{"compound": "Sc2GeO5", "space_group": "No. 15", "system": "-2% [010] uniaxial strain", "experiment": "unstrained Sc2GeO5 (C2/c): volume 12.69 Å³/atom (diffraction)", "method": "PET-OMat-S (machine-learned potential)", "volume [Å³ per atom]": 13.0}
{"compound": "Zn4Ag4Bi3Sb", "space_group": "No. 107", "method": "DFT (LDA)", "volume [Å³ per atom]": 19.7}
{"compound": "C2ZnN2S2", "space_group": "No. 12", "system": "at 0.5 GPa", "method": "PET-OMAD-S+D3(BJ) (machine-learned potential)", "volume [Å³ per atom]": 14.9}
{"compound": "Eu2SiN2O2", "space_group": "No. 164", "system": "at 2 GPa", "method": "DFT-r2SCAN", "volume [Å³ per atom]": 15.8}
{"compound": "Hf3VCo2Ge3", "space_group": "No. 38", "method": "HSE12s+SOC", "volume [Å³ per atom]": 15.9}
{"compound": "Cu5Ni3", "space_group": "No. 65", "method": "DFT-r2SCAN", "volume [Å³ per atom]": 11.0}
{"compound": "La3Li2Sn2", "space_group": "No. 71", "method": "DFT-r2SCAN", "volume [Å³ per atom]": 29.7}
{"compound": "B1 HfC", "method": "SevenNet-l3i5 (machine-learned potential)", "volume [Å³ per atom]": 12.6}
{"compound": "CaSn2Te3", "space_group": "P-3m1", "system": "+2% biaxial strain in the (0001) plane", "method": "DFT-HSE06", "volume [Å³ per atom]": 33.3}
{"compound": "Hf3ZnO", "space_group": "No. 63", "method": "DFT-PBEsol", "volume [Å³ per atom]": 15.9}
{"compound": "MoZrW2C4", "space_group": "No. 10", "method": "DFT-HSE06", "volume [Å³ per atom]": 10.7}
{"compound": "C8H6O4", "space_group": "No. 2", "system": "at 1 GPa", "experiment": "C8H6O4 (P-1) at ambient pressure: volume 9.85 Å³/atom (298 K, diffraction)", "method": "rVV10", "volume [Å³ per atom]": 8.8}
{"compound": "Y2ZnSb4", "space_group": "No. 115", "method": "PET-MAD-S 1.6 (machine-learned potential)", "volume [Å³ per atom]": 26.4}
{"compound": "ZnTl2CdF6", "space_group": "P4/mmm", "system": "at 3 GPa", "method": "DFT (LDA)", "volume [Å³ per atom]": 14.2}
{"compound": "GaAl4P4As", "space_group": "No. 160", "method": "PET-OMAD-S (machine-learned potential)", "volume [Å³ per atom]": 20.9}
{"compound": "MgAg2GeSe4", "space_group": "No. 121", "method": "PET-MAD-S 1.6 (machine-learned potential)", "volume [Å³ per atom]": 25.8}